{"formula": "BaAl4", "sg": "I4/mmm", "case": "at 4 GPa", "xc": "r²SCAN", "density of states N(E) averaged over approximately EF ± 0.2 eV [states/eV per atom]": 0.233}
{"formula": "3R-molybdenum diselenide", "sg": "R3m", "case": "+1.5% biaxial strain in the (0001) plane", "xc": "DFT-LDA", "volume per atom [Å^3/atom]": 19.7}
{"formula": "Al3As2Sb", "sg": "P3m1", "case": "+1.5% biaxial strain in the (10-10) plane, other dimensions held", "xc": "r²SCAN", "lowest Γ-point phonon frequency excluding acoustic modes (imaginary reported as negative) [cm-1]": 59.12}
{"formula": "rhombohedral BiRuFe2O6", "sg": "R3", "case": "at 2.5 GPa", "xc": "GGA-PBEsol", "remark": "not the ground state", "volume per atom [Å^3/atom]": 10.7}
{"formula": "orthorhombic AgAlOSe", "sg": "Pmm2", "case": "at 2 GPa", "xc": "GGA-PBE", "remark": "doubtful", "density of states N(E) averaged over approximately EF ± 0.2 eV [states/eV per atom]": 0.307}
{"formula": "tantalum diselenide", "case": "free-standing 2D crystal", "xc": "GGA-PBEsol", "formation energy from the elements [eV atom⁻¹]": -0.81}
{"formula": "tetragonal ZrAl8", "sg": "I4/mmm", "xc": "PET-OMat-S (machine-learned potential)", "elastic constant C11 [GPa]": 142.1, "elastic constant C12 [GPa]": 65.98, "elastic constant C13 [GPa]": 51.92, "elastic constant C33 [GPa]": 156.9, "elastic constant C44 [GPa]": 32.93}
{"formula": "MgGeNP", "sg": "P3m1", "xc": "MACE-MPA-0 (machine-learned potential)", "formation energy from the elements [eV atom⁻¹]": -0.46}
{"formula": "Ge8Si7C", "sg": "Cm", "case": "-1.6% uniaxial strain along [001]", "xc": "DFT-LDA", "longest Ge–X distance (X = first-shell neighbor) [Å]": 2.439, "average transverse strain [%]": 0.413}
{"formula": "orthorhombic HfTaCN", "sg": "Pmn21", "xc": "GGA-PBEsol", "density of states N(E) averaged over approximately EF ± 0.4 eV [states/eV per atom]": 0.573, "energy per atom referenced to the P3m1-ordered phase with 25% unlike pairs [meV per atom]": -8.122}
{"formula": "orthorhombic HfZr2TiSe8", "sg": "Amm2", "xc": "vdW-DF", "remark": "doubtful", "hole eff. mass (directional harmonic avg.) [mₑ]": 0.315}
{"formula": "tetragonal HfWO4", "sg": "I-4m2", "xc": "GGA-PBE", "volume per atom [Å^3/atom]": 12.8}
{"formula": "C54 titanium disilicide", "case": "+2.4% biaxial strain in the (001) plane, other dimensions held", "xc": "GGA-PBE", "density of states N(E) averaged over approximately EF ± 0.2 eV [states/eV per atom]": 0.378, "strain energy Es [meV per atom]": 15.72, "mean in-plane normal stress in the tension-positive convention [GPa]": 6.885}
{"formula": "tetragonal GaInN2", "sg": "P-4m2", "case": "at 1.5 GPa", "xc": "DFT-LDA", "lowest Γ-point phonon frequency excluding acoustic modes (imaginary reported as negative) [cm-1]": 146.3}
{"formula": "trigonal Ga3B3N4Sb2", "sg": "P3m1", "xc": "PBE+rVV10L", "computed energy band gap [eV]": 0.00}
{"formula": "rhombohedral Pb5S4Se", "sg": "R-3m", "case": "+1.6% uniaxial strain along [1-100]", "xc": "GGA-PBE", "strain energy Es [meV per atom]": 1.294, "uniaxial tensile stress (negative in compression) [GPa]": 0.967}
{"formula": "orthorhombic Pb2HfTiO6", "sg": "Pmm2", "case": "-0.75% uniaxial strain along [010]", "xc": "MACE-MPA-0 (machine-learned potential)", "strain energy Es [meV per atom]": 0.413, "uniaxial tensile stress (negative in compression) [GPa]": -1.251}
{"formula": "SiO2", "sg": "Fd-3m", "case": "+1.2% uniaxial strain along [111]", "xc": "PET-OMAD-S+D3(BJ) (machine-learned potential)", "volume per atom [Å^3/atom]": 17.1, "measured": "unstrained SiO2 (Fd-3m): volume 15.04 Å³/atom (diffraction)"}
{"formula": "GaAlAsSb", "sg": "Pmm2", "xc": "PBE+D3(BJ)", "remark": "doubtful: the gap is so narrow that the bands may be crossed or inverted", "computed lowest direct bandgap [eV]": 0.226}
{"formula": "cubic ZnCdGa4O8", "sg": "F-43m", "case": "-1.5% biaxial strain in the (001) plane", "xc": "GLLB-SC", "computed lowest direct bandgap [eV]": 3.961}
{"formula": "rutile molybdenum dioxide", "xc": "GGA-PBE", "remark": "doubtful: the cells may be in different spin or electronic states, so their differences needn't come from the stated change", "volume per atom [Å^3/atom]": 11.6, "measured": "volume 11.02 Å³/atom (diffraction)"}
{"formula": "trigonal Cd5HgS5Se", "sg": "P31m", "xc": "Stillinger-Weber (force field)", "elastic constant C44 [GPa]": 33.95, "νH": 0.248, "speed of sound (longitudinal, polycrystalline) [km/s]": 4.470, "shear sound speed (polycrystalline) [km/s]": 2.587, "elastic-constant Debye temperature TD [K]": 291.1}
{"formula": "trigonal GeSi11", "sg": "P3m1", "xc": "GGA-PBE", "remark": "doubtful: it includes the strain energy of another functional's geometry", "formation energy from the elements [eV atom⁻¹]": 0.02}
{"formula": "tetragonal HfZr2TiO8", "sg": "P-42m", "case": "+1.5% biaxial strain in the (001) plane", "xc": "GGA-PBE", "a [Å]": 5.178, "unit-cell edge length c [Å]": 5.034, "mass density [g/cm3]": 6.605, "mean NN distance [Å]": 2.002, "shortest center-to-vertex distance in the Ti coordination polyhedron [Å]": 1.874, "longest Ti–X distance (X = first-shell neighbor) [Å]": 1.874}